DFT results

## Ge11Sn [P3m1]
GFN1-xTB (tight binding) results
elastic constant C44: 25.01 GPa

## InAl₂P₂As [I-4m2], in the unit cell of InGa₂P₂As
PET-OMat-S (machine-learned potential) results
elastic constant C44: 49.52 GPa

## Ti3HfCP3 [R3m]
PET-MAD-S 1.6 (machine-learned potential) results
elastic constant C44: 135.4 GPa

## Fe₂PtNi [I4/mmm]
MACE-MPA-0 (machine-learned potential) results
elastic constant C44: 106.1 GPa
Poisson's ratio (Hill average): 0.316
longitudinal speed of sound in a polycrystal: 4.949 km/s
transverse speed of sound in a polycrystal: 2.566 km/s
elastic Debye temperature: 365.5 K

## TiRhAl [P3m1]
MACE-MPA-0 (machine-learned potential) results
elastic constant C44: 31.36 GPa
Poisson's ratio (Hill average): 0.360
longitudinal speed of sound in a polycrystal: 4.661 km/s
transverse speed of sound in a polycrystal: 2.178 km/s
elastic Debye temperature: 295.1 K

## Mn₂FeTe₃ [R32]
PET-OMat-S (machine-learned potential) results
elastic constant C44: 30.86 GPa
Poisson's ratio (Hill average): 0.194
longitudinal speed of sound in a polycrystal: 3.054 km/s
transverse speed of sound in a polycrystal: 1.882 km/s
elastic Debye temperature: 222.0 K

## Cu [Fm-3m]
DFT (PBEsol) results
elastic constant C44: 91.67 GPa
Poisson's ratio (Hill average): 0.341
longitudinal speed of sound in a polycrystal: 5.109 km/s
transverse speed of sound in a polycrystal: 2.511 km/s
elastic Debye temperature: 373.5 K
experiment: C44 75.7 GPa (single crystal, 298 K), Poisson's ratio 0.34 (fcc, 293 K), longitudinal speed of sound 5.01 km/s (approximate), transverse speed of sound 2.33 km/s (polycrystal), Debye temperature 310 K (fcc, X-ray diffraction)

## AgCrSSe [R3m]
MACE-MPA-0 (machine-learned potential) results
elastic constant C44: 17.57 GPa

## B2 MgAg
DFT (PBE) results
elastic constant C44: 49.05 GPa
experiment: C44 48 GPa (B2, single crystal, 298 K)

## Pb2ZrNbO6 [P4/mmm]
SevenNet-0 (machine-learned potential) results
elastic constant C44: 41.28 GPa

## Cd₂SSe [P4/mmm]
PET-OMAD-S (machine-learned potential) results
elastic constant C44: 26.75 GPa

## ZrWN2 [P-6]
SevenNet-l3i5 (machine-learned potential) results
elastic constant C44: 73.06 GPa
Poisson's ratio (Hill average): 0.420

## Co₅Ru₃ [P-6m2]
PET-OMat-S (machine-learned potential) results
elastic constant C44: 98.97 GPa
Poisson's ratio (Hill average): 0.275
longitudinal speed of sound in a polycrystal: 6.046 km/s
transverse speed of sound in a polycrystal: 3.369 km/s
elastic Debye temperature: 484.8 K

## face-centered cubic Ir
DFT (PBE) results
elastic constant C44: 256.3 GPa
Poisson's ratio (Hill average): 0.239
longitudinal speed of sound in a polycrystal: 5.402 km/s
transverse speed of sound in a polycrystal: 3.163 km/s
elastic Debye temperature: 428.2 K
experiment: C44 256 GPa (single crystal, 300 K), Poisson's ratio 0.26 (fcc, 293 K), longitudinal speed of sound 5.444 km/s (298 K, quasi-isotropic), transverse speed of sound 3050 m/s (fcc), Debye temperature 420 K (low-temperature value)

## CsKH₆GeO₆ [R3]
SevenNet-0 (machine-learned potential) results
elastic constant C44: 10.32 GPa
Poisson's ratio (Hill average): 0.384
longitudinal speed of sound in a polycrystal: 3.109 km/s
transverse speed of sound in a polycrystal: 1.351 km/s
elastic Debye temperature: 201.4 K

## Janus PtSSe
PBE+D3(BJ) results
elastic constant C44: 49.76 GPa
mean Fermi velocity: 4.077 10⁵ m/s